In experiments on AlIn3P4 (alloy, P63mc), the band gap is 2.05 eV (nanostructure, 300 K, cathodoluminescence). Within HSE06@PBE, AlIn3P4 in P-43m is found to have a theoretical band gap of 2.0 eV.
ScTlSe2 in R-3m (-2.4% [0001] uniaxial strain) was studied in DFT (PBEsol), where its theoretical band gap equals 0.2 eV.
Hg2Sb2Te5 in P3m1 (P3m1 order with 29% unlike pairs) was studied in DFT (LDA), where its theoretical band gap equals 0.0 eV.
Within DFT (PBE), GaSc2AlB2N6 in Cm is found to have a theoretical band gap of 2.1 eV.
MoCo2Ni in Pmm2 (with the lattice vectors of MnCo2Ni) was studied in DFT (PBE), where its theoretical band gap equals 0.0 eV.
In experiments on unstrained InP (F-43m), the band gap is 1.3 eV (300 K). zinc-blende InP in F-43m (-1% (001) biaxial strain) was studied in GW (G0W0@LDA), where its theoretical band gap equals 1.0 eV.
Within WC, Hg4SSe3 in P3m1 (-2.4% (0001) biaxial strain) is found to have a theoretical band gap of 0.0 eV.
Within DFT (LDA), CrS2 in P-3m1 (+2.4% uniaxial strain along [1-100]) is found to have a theoretical band gap of 0.0 eV.
Within LAK, CrTiNbN3 in P-3m1 is found to have a theoretical band gap of 0.0 eV.
layered LiCoO2 in R-3m (+0.5% [0001] uniaxial strain) was studied in GW (G0W0@PBE), where its theoretical band gap equals 1.9 eV.
Within HSE06@PBE, MgZn3Se4 in Pmm2 is found to have a theoretical band gap of 2.4 eV.
Within RPBE, TaWMo2P4 in Pmm2 (-1.6% (001) biaxial strain) is found to have a theoretical band gap of 0.0 eV.
Within hybrid DFT (HSE06), Cu2Al2SSe3 in C2 (with the lattice vectors of Cu2Ga2SSe3) is found to have a theoretical band gap of 2.2 eV.
Within DFT (PBEsol), Y2InPb5 in I4/mmm is found to have a theoretical band gap of 0.0 eV.
Within GW (G0W0@PBE), tetragonal ZrOS in P4/nmm (+1.5% biaxial strain in the (001) plane, other dimensions held) is found to have a theoretical band gap of 1.8 eV.
Sn3SeTe2 in P-3m1 (-1.2% (0001) biaxial strain) was studied in DFT (PBE), where its theoretical band gap equals 0.0 eV.
MgReSbBi in I4/mmm (external pressure of 3 GPa) was studied in optB88-vdW, where its theoretical band gap equals 0.0 eV.
Within HSE06+D3(BJ), Al3PAs2 in P3m1 is found to have a theoretical band gap of 2.1 eV.
HfZr3O8 in Amm2 was studied in HSE06@PBE, where its theoretical band gap equals 6.1 eV.
Within DFT (PBE), a sheet of WMoSe4 (+2.25% uniaxial strain in its plane, at right angles to a shortest lattice vector) is found to have a theoretical band gap of 1.4 eV.
PbAl2HfO6 in I-42m was studied in rVV10, where its theoretical band gap equals 2.5 eV.
Ba3ZrSn2O9 in P4/mmm was studied in DFT (PBE), where its theoretical band gap equals 1.2 eV.
Within HSE06@PBE, Cs2Sn4Cl5Br5 in Cm (+2.4% [100] uniaxial strain) is found to have a theoretical band gap of 3.9 eV.
Within GLLB-SC, GeIn3SbSe7 in P3m1 (-1.5% (0001) biaxial strain) is found to have a theoretical band gap of 0.4 eV.
Within DFT (r2SCAN), Bi2Pb2O7 in Fd-3m is found to have a theoretical band gap of 0.0 eV.
TaNbO5 in Pm was studied in GW (G0W0@PBE), where its theoretical band gap equals 3.4 eV.
Within revPBE, HfRuN2 in P-3m1 is found to have a theoretical band gap of 0.0 eV.
In the lab, BaTiO3 (Pm-3m) shows a band gap of 3.41 eV (thermal gap from high-temperature equilibrium conductivity (above 600 C), conductivity minimum vs PO2). Within GW (G0W0@PBE), cubic BaTiO3 in Pm-3m is found to have a theoretical band gap of 3.1 eV.
Within optB88-vdW, Zn4SSe3 in Pmm2 (remark: doubtful: so small a gap may close between the k-points) is found to have a theoretical band gap of 0.1 eV.
Within DFT (PBE), HfSi2O6 in C222 is found to have a theoretical band gap of 5.0 eV.
Within HSE06@PBE, BeIBr in Ima2 (-1.2% (001) biaxial strain) is found to have a theoretical band gap of 5.4 eV.
SnHgSTe in R3m was studied in hybrid DFT (HSE06) (remark: doubtful: the step to a band edge, which was taken from another method's bands, may not hold here), where its theoretical band gap equals 0.7 eV.